Computed values

GAM run on CdZr3N in Pmmm, on the lattice of MgZr3N finished: density of states within about 0.2 eV of the Fermi level = 0.624 states/eV per atom
MS-B86bl run on orthorhombic MgIr3 in Imm2, no. 44, (001) biaxial strain, ε = -1.5% finished: volume = 14.0 Å³ per atom
HSE06 hybrid DFT run on Mg3HgS4 in P-43m, +3% biaxial strain in the (110) plane, other dimensions held finished: calculated band gap = 2.69 eV
PBEsol+DMFT run on rhombohedral CoPt2Al4 in R-3m, no. 166 finished: largest lasting moment of a d shell in the paramagnet = 0.091 μB, largest instantaneous moment of a d shell = 1.356 μB, mass enhancement of the quasiparticles = 1.131
r2SCAN+rVV10 run on tetragonal Fe4Sn3 in I4/mmm, no. 139 finished: density of states within about 0.2 eV of the Fermi level = 0.527 states/eV per atom, spin polarisation near the Fermi level = -38.95 %, largest spin moment on one atom = 2.785 μB
DFT (PBEsol) run on tetragonal Mg3TaPd4 in P4/mmm, no. 123 finished: lowest optical phonon at the zone centre (negative if imaginary) = 59.69 cm⁻¹, resistivity from phonons at 300 K (in the basal plane) = 14.61 μΩ cm, resistivity from phonons at 300 K (along c) = 11.06 μΩ cm, electron-phonon coupling constant λ = 0.398, electrons' mean free path at 300 K = 12.85 nm
LAK run on tetragonal MgNbPt2 in P4/mmm, no. 123 (remark: doubtful) finished: mean Fermi velocity = 5.934 10⁵ m/s
N12-SX run on tetragonal Cd2SSe in I4_1/amd, no. 141, external pressure of 2 GPa finished: calculated smallest direct gap = 1.501 eV
HSE06 hybrid DFT run on VNbMoP3 in R3 finished: lowest optical phonon at the zone centre (negative if imaginary) = 211.2 cm⁻¹
DFT (PBEsol) run on orthorhombic TiNbGe in Pmm2, no. 25 finished: resistivity at 300 K = 28.7 μΩ cm
WC run on hexagonal ScPd2Zn3 in P6/mmm, no. 191 finished: density of states within about 0.2 eV of the Fermi level = 0.579 states/eV per atom
HSE06 hybrid DFT run on orthorhombic BaSrAg4 in Immm, no. 71 (remark: without LO-TO splitting) finished: top optical phonon = 131 cm⁻¹
DD-r2SCANH run on CsNa2SbSe4 in I-42m finished: calculated band gap = 3.50 eV
HISS run on Ti3Zn2Ga in P4/mmm finished: density of states within about 0.2 eV of the Fermi level = 0.607 states/eV per atom, elastic constant C11 = 131.5 GPa, elastic constant C12 = 142.3 GPa, elastic constant C13 = 101.4 GPa, elastic constant C33 = 155.3 GPa, elastic constant C44 = 97.09 GPa
HSE06 hybrid DFT run on rhombohedral MoV2C2 in R-3m, no. 166 finished: volume = 10.5 Å³ per atom
AM05 run on cubic Mn4Rh4Bi3Sb in P-43m, no. 215 finished: density of states within about 0.4 eV of the Fermi level = 0.720 states/eV per atom, spin polarisation near the Fermi level = 4.01 %, largest spin moment on one atom = 3.758 μB
r2SCAN+D3(BJ) run on H3F2 in P1, at 3 GPa finished: calculated smallest direct gap = 9.467 eV
DFT (PBEsol) run on orthorhombic K4SiGeAs4 in I222, no. 23 finished: bulk modulus = 22 GPa
SevenNet-l3i5 (machine-learned potential) run on cubic W2Rh in Fd-3m, no. 227 finished: volume = 16.4 Å³ per atom
HSE06 hybrid DFT run on tetragonal CaRhNiGe2 in I-4m2, no. 119 finished: calculated band gap = 0.00 eV
MACE-MPA-0 (machine-learned potential) run on trigonal LaHfPd2Ga2 in P-3m1, no. 164 (remark: without LO-TO splitting) finished: top optical phonon = 192 cm⁻¹
r2SCAN meta-GGA run on tetragonal Mg2ScSn in P4/mmm, no. 123, external pressure of 2 GPa finished: lowest optical phonon at the zone centre (negative if imaginary) = 149.7 cm⁻¹
r2SCAN meta-GGA run on hexagonal GaAl2P3 in P6_3mc, no. 186 finished: volume = 20.5 Å³ per atom
SevenNet-0 (machine-learned potential) run on Ni2Si in P-62m (remark: doubtful: it relaxed to a cell whose proportions differ from the given one's by over 8%) finished: lowest optical phonon at the zone centre (negative if imaginary) = 111.0 cm⁻¹
HSE06 hybrid DFT run on tetragonal CaAu5Zn in I-4m2, no. 119 finished: energy of formation = -0.42 eV per atom
PBEsol+DMFT run on tetragonal LaMnCoP2 in I-4m2, no. 119 finished: largest lasting moment of a d shell in the paramagnet = 0.308 μB, largest instantaneous moment of a d shell = 1.909 μB, mass enhancement of the quasiparticles = 1.257
Stillinger-Weber (force field) run on monoclinic CdHgZn2Te4 in Cm, no. 8 finished: lowest optical phonon at the zone centre (negative if imaginary) = 47.06 cm⁻¹
GFN1-xTB (tight binding) run on hcp titanium, (10-10) biaxial strain, ε = -1.2% finished: volume = 18.0 Å³ per atom [experimental value: unstrained Ti (P63/mmc): volume = 17.66 Å³/atom (diffraction)]
r2SCAN meta-GGA run on NbMoGe2 in P3m1 finished: energy of formation = -0.14 eV per atom
r2SCAN meta-GGA run on triclinic ScAsS3Se in P1, no. 1, in the unit cell of GaAsS3Se finished: mean distance to the nearest neighbour = 2.247 Å, mean distance from the Sc site to its 4 nearest neighbours = 2.498 Å
BEEF-vdW run on orthorhombic AgAl7 in Cmmm, no. 65 finished: volume = 16.6 Å³ per atom
HSE06 hybrid DFT run on rhombohedral In4NAs3 in R3m, no. 160, (0001) biaxial strain, ε = -2.4% finished: density of states within about 0.2 eV of the Fermi level = 0.070 states/eV per atom, energy relative to the unstrained cell = 11.68 meV/atom, mean in-plane stress, positive in tension = -3.183 GPa